Compound, Method, Calculated energy band gap [eV], experimental value
3R-MoSe2, GW (G0W0@PBE), 1.04, "MoSe2 (R3m): optical gap = 1.54 eV (nanostructure, 1 layer, photoluminescence)"